Simulation summary

Task: estimate the DFT-r2SCAN result for Ti<sub>4</sub>Ru<sub>2</sub>NiAl<sub>9</sub> intermetallic (P4mm).
Answer: D(E) averaged from about 0.4 eV below to about 0.4 eV above E<sub>F</sub> 0.642 states/eV per atom

Task: estimate the DFT-PBEsol result for potassium barium cadmium selenide (K<sub>2</sub>BaCd<sub>2</sub>Se<sub>4</sub>) (C2/m).
Answer: average of the 14 shortest interatomic distances from the K site 3.826 Å

Task: estimate the TM result for C<sub>20</sub>H<sub>28</sub>Se<sub>4</sub> (P-1) (remark: doubtful: it includes the strain energy of another functional's geometry).
Answer: formation energy per atom -0.07 eV/atom

Task: estimate the DFT-r2SCAN result for mercury rhodium fluoride (HgRhF<sub>6</sub>) (R-3).
Answer: formation energy per atom -1.68 eV/atom

Task: estimate the DFT-r2SCAN result for SiO<sub>2</sub> (P6<sub>3</sub>22) (-1% strain applied along the [1-100] axis) (remark: doubtful).
Answer: reciprocal of the direction-averaged inverse hole effective mass 1.682 m_e

Q: What does WC give for Sc<sub>5</sub>SeS<sub>4</sub> (R-3m)?
A: The D(E) averaged from about 0.2 eV below to about 0.2 eV above E<sub>F</sub> is 0.577 states/eV per atom.

Task: estimate the PET-MAD-S 1.6 (machine-learned potential) result for Pb<sub>3</sub>Zn<sub>3</sub>S<sub>2</sub>Se<sub>4</sub> (P3m1).
Answer: volume per atom 28.6 Å3/atom

Q: What does GAM give for Ba<sub>2</sub>FeCu<sub>3</sub>Ga<sub>10</sub> intermetallic (Cm)?
A: The D(E) averaged from about 0.4 eV below to about 0.4 eV above E<sub>F</sub> is 0.411 states/eV per atom.

Q: What does MACE-MPA-0 (machine-learned potential) give for KCd<sub>4</sub>Bi<sub>3</sub> intermetallic (P4/mmm)?
A: The elastic constant C<sub>11</sub> is 32.94 GPa, the elastic constant C<sub>12</sub> is 12.80 GPa, the elastic constant C<sub>13</sub> is 22.09 GPa, the elastic constant C<sub>33</sub> is 37.97 GPa and the elastic constant C<sub>44</sub> is -0.70 GPa.

Task: estimate the DFT-r2SCAN result for scandium zinc sulfide (Sc<sub>6</sub>ZnS<sub>2</sub>) (P-62m) (P-62m atomic arrangement with 67% mixed pairs).
Answer: D(E) averaged from about 0.4 eV below to about 0.4 eV above E<sub>F</sub> 0.931 states/eV per atom and relative energy taking the P-62m atomic ordering with 0% unlike-species pairs as zero -26.47 meV atom⁻¹

Task: estimate the r2SCAN+D3(BJ) result for C32H30O8S2 (P-1) (at 1 GPa) (remark: doubtful: the k-points may have missed a band edge, or a crossing of bands).
Answer: CBM effective mass 3.96 m_e

Task: estimate the DFT-HSE06 result for magnesium aluminum hafnium oxide (MgAl<sub>2</sub>HfO<sub>6</sub>) (R3).
Answer: crystal density 6.064 g/cm³, average distance from each atom to its closest neighbor 1.901 Å, cell length a 5.021 Å, cell parameter along the c axis 13.28 Å and average of the 6 shortest interatomic distances from the Hf site 2.080 Å

Task: estimate the DFT-r2SCAN result for Ta2ReS2Se4 (P3m1).
Answer: power reflection coefficient at 589 nm 28.16 %, real refractive index (589 nm) 3.080, imaginary part of the refractive index at 589 nm 0.709, real refractive index (193 nm) 2.140 and imaginary part of the refractive index at 193 nm 2.081

Q: What does DFT-PBEsol give for Hf<sub>2</sub>MnPt<sub>9</sub> intermetallic (P4/mmm) (treated as non-magnetic)?
A: The cell length a is 3.933 Å, the cell parameter along the c axis is 11.84 Å, the crystal density is 19.66 g/cm³ and the average distance from each atom to its closest neighbor is 2.753 Å.

Q: What does r2SCAN+rVV10 give for magnesium cobalt aluminum silicide (Mg<sub>4</sub>Co<sub>8</sub>Al<sub>3</sub>Si) (Pm-3m)?
A: The volume per atom is 11.8 Å3/atom.

Q: What does DFT-PBEsol give for scandium bismuth selenide (Sc<sub>3</sub>BiSe<sub>2</sub>) (Immm) (using the Sc<sub>3</sub>BiTe<sub>2</sub> cell parameters)?
A: The D(E) averaged from about 0.2 eV below to about 0.2 eV above E<sub>F</sub> is 0.672 states/eV per atom.

Task: estimate the AM05 result for copper indium bromide (CuInBr<sub>4</sub>) (I-4) (remark: without LO-TO splitting).
Answer: maximum zone-center phonon frequency (no LO-TO splitting) 214 cm-1

Q: What does DFT-PBEsol give for orthorhombic RuCo2NiIrAl5 (#38)?
A: The D(E) averaged from about 0.2 eV below to about 0.2 eV above E<sub>F</sub> is 0.388 states/eV per atom, the spin polarization ratio near the Fermi energy is 4.91 % and the highest spin moment of any atom is 0.079 μ_B.

Q: What does DFT-HSE06 give for calcium iridium nickel phosphide (Ca<sub>2</sub>IrNi<sub>3</sub>P<sub>4</sub>) (P-4m2) (pressurized to 4 GPa) (remark: doubtful: the cell isn't fully relaxed)?
A: The D(E) averaged from about 0.2 eV below to about 0.2 eV above E<sub>F</sub> is 0.384 states/eV per atom.

Q: What does r2SCAN+SOC give for TaVMo (Imma) (+3.6% shear strain between [010] and [001])?
A: The calculated E<sub>gap</sub> is 0.00 eV.

Q: What does DFT (LDA) give for Sn4Si3 (R3m)?
A: The D(E) averaged from about 0.4 eV below to about 0.4 eV above E<sub>F</sub> is 0.111 states/eV per atom.

Q: What does r2SCAN+D3(BJ) give for C<sub>5</sub>H<sub>13</sub>N<sub>3</sub>O<sub>3</sub> (P-1) (+1% biaxial strain parallel to (001))?
A: The cell length a is 6.480 Å, the unit-cell edge length b is 6.745 Å, the cell parameter along the c axis is 10.30 Å, the crystal density is 1.279 g/cm³, the average distance from each atom to its closest neighbor is 1.109 Å and the shortest C–neighbor distance in the first coordination shell is 1.089 Å.
Measurements on C5H13N3O3 (P-1) find a = 6.439, b = 6.765, c = 10.527 Å (single crystal, 120 K, single-crystal X-ray diffraction, on the paper's own axes).

Q: What does DFT (LDA) give for Pt2NiAl3 (P-4m2)?
A: The volume per atom is 16.0 Å3/atom.

Task: estimate the DFT-r2SCAN result for Ag<sub>2</sub>YGaGeO<sub>6</sub> (C2).
Answer: calculated E<sub>gap</sub> 1.67 eV

Q: What does MACE-MPA-0 (machine-learned potential) give for La2Mn2O5 (Pbam) (remark: doubtful: it relaxed to a cell whose proportions differ from the given one's by over 8%)?
A: The lowest Γ-point phonon frequency excluding acoustic modes (imaginary reported as negative) is 51.60 cm-1.

Q: What does HSE06@PBE give for Sn<sub>5</sub>Ge<sub>3</sub>O<sub>8</sub> (P4mm) (-2.4% biaxial strain parallel to (001))?
A: The calculated E<sub>g</sub>^dir is 2.235 eV.

Task: estimate the DD-RSH-CAM result for bromoform (CHBr3) (P63) (at 3 GPa).
Answer: calculated E<sub>g</sub>^dir 6.184 eV

Q: What does DFT-HSE06 give for CoRu<sub>2</sub>Pd<sub>3</sub> intermetallic (R32) (remark: doubtful)?
A: The formation energy per atom is 0.09 eV/atom.

Task: estimate the HISS result for ScTaPt<sub>4</sub>Ga<sub>2</sub> intermetallic (P-6m2).
Answer: calculated E<sub>gap</sub> 0.00 eV

Q: What does HISS give for KPuCO<sub>5</sub> (P6<sub>3</sub>/mmc)?
A: The highest spin moment of any atom is 2.440 μ_B.

Task: estimate the DFT-PBEsol result for barium calcium ruthenium selenide (Ba<sub>2</sub>CaRuSe<sub>6</sub>) (I4/m) (+2.4% biaxial strain in (001), no Poisson relaxation).
Answer: magnetic moment 0.10 μB/atom

Task: estimate the GW (G0W0 from HSE06) result for Al<sub>3</sub>B<sub>3</sub>N<sub>3</sub>SbP<sub>2</sub> (P31m) (+1.5% biaxial strain parallel to (0001)).
Answer: calculated E<sub>g</sub>^dir 1.722 eV and median of the energy distribution of optical transitions 6.908 eV